Simulation summary

[MACE-MPA-0 (machine-learned potential)] MoN₂Ta (space group Imm2): atomic volume = 10.5 Å³ per atom
[GGA-PBEsol] B₂FePd (space group Amm2), using the FeNiB₂ cell parameters: mean density of states in a window of roughly ±0.2 eV centred on E_F = 0.420 states/eV per atom, mean Fermi velocity ⟨v_F⟩ = 3.423 10⁵ m/s, degree of spin polarisation around E_F = -6.92 %, largest local magnetic moment (spin contribution) = 0.986 μB
[MACE-MPA-0 (machine-learned potential)] AsCNaTi₂ (space group P4mm), uniaxially strained by -1.2% along [100]: total energy per atom referenced to zero strain = 0.531 meV/atom, stress along the uniaxial loading direction (positive for tension) = -0.699 GPa
[LDA] AlAs₃GaIn (space group Cm): harmonic average of the effective mass of holes over crystal directions = 0.112 m0
[LDA] α-gallium oxide (space group R3̄c) (remark: doubtful: it includes the strain energy of another functional's geometry): formation energy = -2.20 eV per atom; vs experiment: Ga2O3 (C2/m): formation enthalpy -1080 kJ/mol (298 K)
[GGA-PBE] Al4Sb3As (space group P-43m): formation energy = -0.22 eV per atom
[HSE06@PBE] AlGaN₂ (space group Cm), +1% [010] uniaxial strain, lateral dimensions fixed: calculated E_g^dir = 4.230 eV
[r²SCAN] Ag₄Na₄SSeTe₂ (space group I4mm), (001) in-plane biaxial strain of +3.6%, no out-of-plane cell relaxation: total energy per atom referenced to zero strain = 13.31 meV/atom, mean in-plane stress σ_∥ (positive = tensile) = 2.386 GPa
[GGA-PBE] rock-salt silicon carbide, uniaxially strained by +1.2% along [111]: atomic volume = 8.4 Å³ per atom; vs experiment: unstrained SiC (R3m): volume 10.33 Å³/atom (diffraction)
[GFN1-xTB (tight binding)] As₅In₆N (space group P3m1): atomic volume = 25.8 Å³ per atom
[PET-OMat-S (machine-learned potential)] Na₄O₈SSe (space group F222), uniaxially strained by -3.6% along [100]: atomic volume = 13.7 Å³ per atom
[TPSS] zinc-blende GeSi (space group F4̄3m): atomic volume = 21.8 Å³ per atom